Computed values

Formula  Symmetry  Functional  Remark  θCW [K]  lab value
C₂₆H₂₀MnN₁₀O₄S₂  P-1  r2SCAN+rVV10  -  -0.21  -
BiMnCl₆  C2  r2SCAN+U+rVV10  -  4.0  -
melilite-type Gd₂Be₂GeO₇  -  r2SCAN  -  -4.8  Curie-Weiss temperature = -3.05 K (from a fit between 20 and 300 K, by magnetic susceptibility, on a powder)
FeMoTe₂  P3m1  r2SCAN  With all its spins parallel, the crystal lies 33 meV per spin above this order in r2SCAN+rVV10, which is far less than in the model. So its spins don't follow the model, and none of these values can be relied on  -622  -
Ti5Ga2Si  I4/mcm  r2SCAN  -  346  -
Ti6CoGe2  P-62m  r2SCAN  With all its spins parallel, the crystal lies 7.2 meV per spin above this order in r2SCAN, which is far less than in the model. So its spins don't follow the model, and none of these values can be relied on  -164  -
cupric tungstate (CuWO₄)  P-1  r2SCAN+U  Some of its fitted couplings may be false, so none of these values can be relied on  -2.7  -
YTi₂O₅  Pmmn  r2SCAN  -  156  -
Rb₂TcF₆  P-3m1  r2SCAN  -  -4.6  -
Eu3Cu2Zn2P4  P-3m1  r2SCAN+U  -  40  -
Na2MgNiF6  P21/c  r2SCAN+U  -  -0.75  -
Ac₂CoSnO₆  C2/m  r2SCAN+U  -  -46  -
Hf₂V₃Al  R-3m  r2SCAN  -  -27  -
LaV2Ge2  I4/mmm  r2SCAN  With all its spins parallel, the crystal lies 58 meV per spin above this order in r2SCAN, which is far less than in the model. So its spins don't follow the model, and none of these values can be relied on  -1460  -
Cs2RbRuO4  C2  r2SCAN  -  -6.7  -
MnAlO(PO₄)  P2₁/c  r2SCAN+U  -  -16  -
Ni2Cu3  R-3m  r2SCAN  -  153  -
Sc₄RuAg  P4/mmm  r2SCAN  -  193  -
Ag₂BiF₆  C2/m  r2SCAN  -  304  -
V₅Ga₄  I4/mmm  r2SCAN  -  -1680  -